Calculated properties

| Crystal | Symmetry | Case | experimental value | Functional | Result |
|---|---|---|---|---|---|
| Ba4Sn2SO7 | C2/m | - | - | r2SCAN+rVV10 | volume per atom 18.0 Å³ per atom |
| Ba2SnO4 (dibarium stannate) | Fddd | - | Ba2SnO4 (I4/mmm): volume = 16.17 Å³/atom (diffraction) | DFT (r2SCAN) | volume per atom 20.2 Å³ per atom |
| In5AlAs2P4 | P1 | -0.5% biaxial strain in the (010) plane | - | hybrid DFT (HSE06) | maximum first-shell As–neighbour separation r_max 2.640 Å; relative change in the (010) interplanar spacing 0.427 % |
| Ca3Zn3Cd | Imm2 | - | - | DFT (r2SCAN) | calculated bandgap 0.00 eV |